First-principles data

| Formula | Space group | System | Functional | Remark | Bulk modulus [GPa] | lab value |
|---|---|---|---|---|---|---|
| tetragonal LiCuPbN2 | No. 115 | - | PBE | - | 86 | - |
| HfZr2V2N5 | R-3m | - | PET-MAD-S 1.6 (machine-learned potential) | - | 247 | - |
| MgMn2Se4 | Fd-3m | - | SevenNet-0 (machine-learned potential) | - | 51 | - |
| orthorhombic Cd3PAs | No. 67 | - | PET-MAD-S 1.6 (machine-learned potential) | - | 57 | - |
| trigonal In2GaSb3 | No. 156 | - | PET-OMat-S+D3(BJ) (machine-learned potential) | - | 44 | - |
| Mg2SnGeO6 | R3 | - | rigid-ion Morse (force field) | - | 165 | - |
| monoclinic ZrVSe4 | No. 7 | - | SevenNet-l3i5 (machine-learned potential) | doubtful: it relaxed to a cell whose proportions differ from the given one's by over 8% | 55 | - |
| Ni5AuZn6 | Pmmm | - | PBEsol | - | 167 | - |
| monoclinic CdHgZnSe3 | No. 8 | - | Stillinger-Weber (force field) | - | 56 | - |
| Cd2SeTe | R3m | - | LDA | - | 53 | - |
| Cu2NiSn | Pm | - | MACE-MPA-0 (machine-learned potential) | - | 126 | - |
| InAlAsBi | Pmm2 | - | PBE+D3(BJ) | - | 49 | - |
| orthorhombic ordered Mg0.375Cd0.25Zn0.375S | No. 35 | - | PET-OMat-S (machine-learned potential) | - | 59 | - |
| wurtzite SiGe | P63mc | - | GFN1-xTB (tight binding) | - | 76 | - |
| monoclinic Ga5AlP4As2 | No. 8 | - | MACE-MPA-0 (machine-learned potential) | - | 81 | - |
| trigonal CoAuAl | No. 156 | - | SevenNet-0 (machine-learned potential) | - | 161 | - |
| orthorhombic Zn3SeTe2 | No. 44 | - | LDA | - | 60 | - |
| tetragonal WNbGe2Si2 | No. 99 | - | PET-MAD-S 1.6 (machine-learned potential) | - | 166 | - |
| cubic PdCd3 | No. 221 | - | PBEsol | - | 107 | - |
| cubic TaMoCo4 | No. 216 | - | SevenNet-l3i5 (machine-learned potential) | - | 226 | - |
| orthorhombic ZrNbCu2 | No. 38 | - | PET-OMat-S (machine-learned potential) | - | 126 | - |
| rhombohedral zinc metasilicate | No. 155 | - | PBE | - | 210 | ZnSiO3 (high-pressure P21/c clinopyroxene): bulk modulus = 68 GPa (high-pressure phase, K0 referred to zero pressure) |
| B1 lanthanum monosulfide | - | - | WC | - | 90 | bulk modulus = 83 GPa (fcc) |
| monoclinic HfZrCuP | No. 11 | - | MACE-MPA-0 (machine-learned potential) | - | 158 | - |
| α-cristobalite silicon dioxide | No. 92 | - | AM05 | - | 20 | bulk modulus = 11.5 GPa (α-cristobalite (cristobalite I)) |
| orthorhombic Fe2CTe | No. 26 | - | PET-OMat-S (machine-learned potential) | - | 102 | - |
| MgZnTe2 | R3m | - | PBEsol | - | 42 | - |
| hexagonal Pd3Ni3GeSi2 | No. 174 | - | SevenNet-l3i5 (machine-learned potential) | - | 178 | - |
| CuGe3Te4 | Cmmm | - | MACE-MPA-0 (machine-learned potential) | - | 50 | - |
| hexagonal MoNbS4 | No. 187 | - | rVV10 | - | 56 | - |
| hexagonal ZrMoSe4 | No. 187 | - | GFN1-xTB (tight binding) | doubtful: it relaxed to a cell whose proportions differ from the given one's by over 8% | 45 | - |
| CoSi | P63/mmc | started as NiAs type | PBEsol | - | 199 | CoSi (P213): bulk modulus = 207 GPa |